crystal; space group; system; method; result; experiment
rock-salt BaS; Fm-3m; -; hybrid DFT (HSE06); theoretical band gap 3.0 eV; band gap = 3.8 eV (rock salt, indirect)
lead bromide; R-3m, rhombohedral; two-dimensional structure, 1 monolayer; hybrid DFT (HSE06); theoretical band gap 3.7 eV; bulk PbBr2 (Pnma): optical gap = 3.97 eV (8 K, polarized reflectance)
Fe4CoNi3; Cmmm; -; DFT (r2SCAN); "density of states within about 0.4 eV of the Fermi level 0.753 states/eV per atom; spin polarisation near the Fermi level -64.57 %; largest spin moment on one atom 2.951 μB"; -
MoPb2 (0001) surface; P6_422, hexagonal; d_slab = 5.0 Å; DFT (PBEsol); surface energy 0.2 J/m2; -
rock-salt hafnium nitride; -; sulfur at the nitrogen position (SN), substitution level 1/16; DFT-LDA; density of states within about 0.4 eV of the Fermi level 0.299 states/eV per atom; -
CuPt-ordered Ga0.5Al0.5As (11-20) surface; -; d_slab = 12.1 Å; DFT (PBEsol); ionization potential 5.2 eV; -
Ti2SiO6; C2; -; rigid-ion Morse (force field); "highest zone-centre vibration of the computed cell 1009 cm⁻¹; energy of mixing from SiO2 and TiO2 in the P3121 structure 15.91 meV/atom"; -
stibnite antimony trisulfide; Pnma, orthorhombic; two-dimensional structure, 1 monolayer; HSE06@PBE; theoretical smallest direct gap 2.144 eV; bulk Sb2S3 (Pnma): smallest direct gap = 1.72 eV (single crystal, optical absorption)